Computed values

With r²SCAN, we obtain for BaN₂Zr (P4/nmm) (under 8 GPa) a unit-cell parameter a of 4.101 Å, a c lattice constant of 8.138 Å, a ρ of 6.227 g/cc, an average nearest-neighbour interatomic distance of 2.184 Å, a shortest bond length from N to its first coordination sphere of 1.969 Å and a d_max from N to its first coordination shell of 2.175 Å. As measured, BaN2Zr (P4/nmm) at ambient pressure has a = 4.161, c = 8.392 Å (powder, diffraction).
With HSE06, we obtain for In2Ga3P2As3 (Imm2) (-1% biaxial strain in the (001) plane) a unit-cell parameter a of 4.018 Å, a b lattice parameter of 4.036 Å, a c lattice constant of 29.25 Å, a ρ of 5.079 g/cc, an average nearest-neighbour interatomic distance of 2.450 Å and a shortest bond length from Ga to its first coordination sphere of 2.400 Å.
With r²SCAN+D3(BJ), we obtain for MoS₆W₂ (Cm) a unit-cell parameter a of 12.49 Å, a b lattice parameter of 3.170 Å, a c lattice constant of 9.580 Å, a ρ of 6.751 g/cc, an average nearest-neighbour interatomic distance of 2.400 Å and a β angle of the conventional unit cell of 121.7 degrees.
Calculations on Al₂B₂GaN₅ (Imm2) (under 2 GPa) with r²SCAN yield a unit-cell parameter a of 2.867 Å, a b lattice parameter of 14.23 Å, a c lattice constant of 4.200 Å, a ρ of 4.173 g/cc, an average nearest-neighbour interatomic distance of 1.688 Å and a shortest bond length from N to its first coordination sphere of 1.578 Å.
With r²SCAN, we obtain for GaTa (Cmcm) a unit-cell parameter a of 3.499 Å, a b lattice parameter of 9.893 Å, a c lattice constant of 3.737 Å, a ρ of 12.87 g/cc and an average nearest-neighbour interatomic distance of 2.517 Å.
With PBEsol, we obtain for MgCuSn (F-43m) a unit-cell parameter a of 6.156 Å, a ρ of 5.883 g/cc, an average nearest-neighbour interatomic distance of 2.665 Å and an avg. distance from Sn to its 4 NNs of 2.665 Å. Experiment gives it a = 6.26 Å (CaF2 type).
Calculations on LiNaSe₃Zr (C2/m) with HSE06 yield a unit-cell parameter a of 6.860 Å, a b lattice parameter of 11.68 Å, a c lattice constant of 7.062 Å, a ρ of 4.423 g/cc, an average nearest-neighbour interatomic distance of 2.736 Å and a β angle of the conventional unit cell of 108.1 degrees.
With r²SCAN, we obtain for AgIn₄Ni (P4/mmm) a unit-cell parameter a of 4.419 Å, a c lattice constant of 6.643 Å, a ρ of 8.012 g/cc and an average nearest-neighbour interatomic distance of 2.706 Å.
With r²SCAN, we obtain for HfO₄Pb (I4₁md) a unit-cell parameter a of 6.917 Å, a c lattice constant of 6.669 Å, an avg. distance from Pb to its 6 NNs of 2.173 Å and an avg. distance from Hf to its 6 NNs of 2.095 Å.
Calculations on Br₂ClInSr (P2₁/m) with r²SCAN yield a unit-cell parameter a of 7.723 Å, a b lattice parameter of 4.713 Å, a c lattice constant of 9.489 Å, a ρ of 3.826 g/cc, an average nearest-neighbour interatomic distance of 3.047 Å and a β angle of the conventional unit cell of 92.06 degrees.
Calculations on PtS₃SeSn (P3m1) with r²SCAN+D3(BJ) yield a unit-cell parameter a of 3.642 Å, a c lattice constant of 11.30 Å, a ρ of 6.253 g/cc, an average nearest-neighbour interatomic distance of 2.503 Å and an avg. distance from Se to its 3 NNs of 2.485 Å.
With r²SCAN, we obtain for PdPtTa₂ (Cmmm) (biaxial ε∥ = +0.5%, (001) plane) a unit-cell parameter a of 5.642 Å, a b lattice parameter of 8.236 Å, a c lattice constant of 2.789 Å, a ρ of 17.00 g/cc, an average nearest-neighbour interatomic distance of 2.789 Å and a shortest bond length from Pt to its first coordination sphere of 2.789 Å.
With r²SCAN, we obtain for ZrZnAl2 (Cmmm) a unit-cell parameter a of 5.765 Å, a b lattice parameter of 5.769 Å, a c lattice constant of 4.020 Å, a ρ of 5.231 g/cc, an average nearest-neighbour interatomic distance of 2.863 Å and an avg. distance from Zr to its 12 NNs of 2.870 Å.
With HSE06, we obtain for Cd₃SSe₃TeZn₂ (Cm) a unit-cell parameter a of 22.16 Å, a b lattice parameter of 4.226 Å, a c lattice constant of 5.950 Å, a ρ of 5.348 g/cc, an average nearest-neighbour interatomic distance of 2.518 Å and a β angle of the conventional unit cell of 105.5 degrees.
Calculations on AlBiInO₆Sb (R3) (under 2 GPa) with r²SCAN yield a unit-cell parameter a of 5.640 Å, a c lattice constant of 13.97 Å, a ρ of 7.359 g/cc, an average nearest-neighbour interatomic distance of 1.990 Å and a mean distance between the aluminum site and the 6 closest atoms of 1.944 Å.
Calculations on LiO (P6̄m2) (under 12 GPa) with r²SCAN yield a unit-cell parameter a of 2.976 Å, a c lattice constant of 3.799 Å, a ρ of 2.615 g/cc, an average nearest-neighbour interatomic distance of 1.746 Å, a shortest bond length from Li to its first coordination sphere of 1.879 Å and a d_max from Li to its first coordination shell of 2.061 Å. In experiments on LiO (P63/mmc) at ambient pressure, the density is 2.31 g/cm³.
Calculations on K₃O₄V (I4̄2m) with r²SCAN yield a unit-cell parameter a of 5.596 Å, a c lattice constant of 10.27 Å, a ρ of 2.398 g/cc, an average nearest-neighbour interatomic distance of 2.065 Å, a shortest bond length from O to its first coordination sphere of 1.720 Å and a d_max from O to its first coordination shell of 1.720 Å. When it is measured, a = 5.93, c = 8.11 Å (diffraction).
With r²SCAN, we obtain for L12 InPt₃ (biaxial ε∥ = +1.6%, (111) plane) a unit-cell parameter a of 4.037 Å, a ρ of 17.68 g/cc, an average nearest-neighbour interatomic distance of 2.825 Å, a shortest bond length from In to its first coordination sphere of 2.825 Å, a d_max from In to its first coordination shell of 2.884 Å and a strain perpendicular to the (111) plane of -1.548 %. As measured, unstrained InPt3 (Pm-3m) has a = 3.988 Å (diffraction). As measured, unstrained InPt3 (yixunite, Pm-3m) has a density of 18.33 g/cm³ (given as specific gravity).
With HSE06, we obtain for Cd₂In₂S₈Zn₃ (F222) (biaxial ε∥ = -1.2%, (001) plane) a unit-cell parameter a of 10.90 Å, a b lattice parameter of 11.06 Å, a c lattice constant of 11.55 Å, a ρ of 4.329 g/cc, an average nearest-neighbour interatomic distance of 2.370 Å and a shortest bond length from Zn to its first coordination sphere of 2.305 Å.
With r²SCAN, we obtain for chalcopyrite BeGeN₂ (biaxial ε∥ = +2.4%, (001) plane) a unit-cell parameter a of 4.283 Å, a c lattice constant of 8.276 Å, a ρ of 4.798 g/cc, an average nearest-neighbour interatomic distance of 1.815 Å, a shortest bond length from N to its first coordination sphere of 1.796 Å and a d_max from N to its first coordination shell of 1.873 Å.
With r²SCAN, we obtain for AlAs₂B₂P (Imm2) (uniaxial strain ∥ [010]: +1.2%) a unit-cell parameter a of 3.518 Å, a b lattice parameter of 10.68 Å, a c lattice constant of 5.075 Å, a ρ of 3.994 g/cc, an average nearest-neighbour interatomic distance of 2.085 Å and a shortest bond length from Al to its first coordination sphere of 2.308 Å.
Calculations on AgGa₂Zr (P4/mmm) (biaxial ε∥ = -1.5%, (001) plane) with r²SCAN yield a unit-cell parameter a of 4.149 Å, a c lattice constant of 3.999 Å, a ρ of 8.164 g/cc, an average nearest-neighbour interatomic distance of 2.881 Å, a shortest bond length from Ag to its first coordination sphere of 2.881 Å and a d_max from Ag to its first coordination shell of 2.934 Å.
With r²SCAN, we obtain for ordered Mg₀.₅Zn₀.₅Se (R3m) (biaxial ε∥ = +1.5%, (0001) plane) a unit-cell parameter a of 4.161 Å, a c lattice constant of 19.95 Å, a ρ of 4.125 g/cc, an average nearest-neighbour interatomic distance of 2.495 Å, a shortest bond length from Mg to its first coordination sphere of 2.550 Å and a d_max from Mg to its first coordination shell of 2.579 Å.
With r²SCAN, we obtain for LaO₄Sb (I4₁/a) a unit-cell parameter a of 5.425 Å, a c lattice constant of 11.72 Å, a ρ of 6.250 g/cc and an average nearest-neighbour interatomic distance of 1.991 Å.
Calculations on AuPbSb (F-43m) with r²SCAN yield a unit-cell parameter a of 6.907 Å, a ρ of 10.60 g/cc, an average nearest-neighbour interatomic distance of 2.991 Å and an avg. distance from Sb to its 4 NNs of 2.991 Å.
Calculations on GaGeV₄ (P4/mmm) (biaxial ε∥ = +2%, (001) plane) with r²SCAN yield a unit-cell parameter a of 3.216 Å, a c lattice constant of 8.078 Å, a ρ of 6.880 g/cc, an average nearest-neighbour interatomic distance of 2.612 Å, a shortest bond length from V to its first coordination sphere of 2.595 Å and a d_max from V to its first coordination shell of 3.216 Å.
With r²SCAN, we obtain for Hg₃SSe₂ (Cmc2₁) a unit-cell parameter a of 12.94 Å, a b lattice parameter of 7.462 Å, a c lattice constant of 7.049 Å, a ρ of 7.729 g/cc, an average nearest-neighbour interatomic distance of 2.603 Å and an avg. distance from Se to its 4 NNs of 2.678 Å.
With HSE06, we obtain for C₂Na₂Pd (P3̄m1) (uniaxial strain ∥ [0001]: -2.4%) a unit-cell parameter a of 4.504 Å, a c lattice constant of 5.127 Å, a ρ of 3.252 g/cc, an average nearest-neighbour interatomic distance of 1.945 Å, a shortest bond length from Pd to its first coordination sphere of 1.940 Å and a d_max from Pd to its first coordination shell of 1.940 Å. In experiments on unstrained C2Na2Pd (P-3m1), a = 4.464 Å (powder diffraction).
Calculations on Na₂RbSc₃Se₆ (Cm) with HSE06 yield a unit-cell parameter a of 6.842 Å, a b lattice parameter of 11.85 Å, a c lattice constant of 7.789 Å, a ρ of 4.072 g/cc, an average nearest-neighbour interatomic distance of 2.803 Å and a β angle of the conventional unit cell of 107.0 degrees.
Calculations on zinc-blende GaAs (F-43m) with r²SCAN yield a unit-cell parameter a of 5.666 Å, a ρ of 5.280 g/cc, an average nearest-neighbour interatomic distance of 2.454 Å and an avg. distance from As to its 4 NNs of 2.454 Å. Experimentally, GaAs (F-43m) has a = 5.653 Å (zincblende, 300 K) and a density of 5.317 g/cm³ (zincblende).
With r²SCAN, we obtain for AlMg₂Zn₃ (R3̄m) (biaxial ε∥ = -0.8%, (0001) plane) a unit-cell parameter a of 5.166 Å, a c lattice constant of 12.86 Å, a ρ of 4.554 g/cc, an average nearest-neighbour interatomic distance of 2.737 Å, a shortest bond length from Zn to its first coordination sphere of 2.583 Å and a d_max from Zn to its first coordination shell of 2.611 Å.
With r²SCAN, we obtain for HgPb₂S₄Sn (Pmm2) a unit-cell parameter a of 4.093 Å, a b lattice parameter of 5.877 Å, a c lattice constant of 8.213 Å, a ρ of 7.245 g/cc, an average nearest-neighbour interatomic distance of 2.835 Å and an avg. distance from Pb to its 6 NNs of 2.961 Å.